At the r2SCAN level, defect chalcopyrite CdGa2Se4 shows a compression modulus of 38 GPa. In experiments on CdGa2Se4 (I-4), the bulk modulus is 42 GPa (defect chalcopyrite, high-pressure X-ray diffraction).